First-principles data

Formula, Symmetry, System, Method, Remark, Result, observed
SiGe9, R3m, -, r2SCAN, -, E_f 0.0 eV/atom, -
Be2Sn2P3As, C2, -, HSE06, -, volume per atom 20 Å³/atom, -
PtSi4C4Sn, P3m1, +1.5% biaxial strain in the (11-20) plane, PBEsol, -, "density of states N(E) averaged over approximately EF ± 0.2 eV 0.155 states/eV per atom; E_strain 6.846 meV atom⁻¹; average in-plane normal stress (+ tensile, − compressive) 5.880 GPa", -
CaAgSb, P63mc, -, PBEsol, -, volume per atom 24 Å³/atom, CaAgSb (Pnma): volume = 24.75 Å³/atom (diffraction)
FeGaO3, P63/mmc, -, PBEsol, not the ground state, lowest q = 0 optical phonon frequency ν_opt (minus sign if imaginary) 77.99 1/cm, -
BaGeTe2, R-3m, -, HSE06, -, computed electronic band gap 1.9 eV, -
GeAsSe, Pnna, -, r²SCAN+D3(BJ), -, volume per atom 26 Å³/atom, volume = 24.94 Å³/atom (diffraction)
MnP-type NiSi, Pnma, +1% uniaxial strain along [100], HSE06, -, volume per atom 12 Å³/atom, unstrained NiSi (Pnma): volume = 12.15 Å³/atom (diffraction)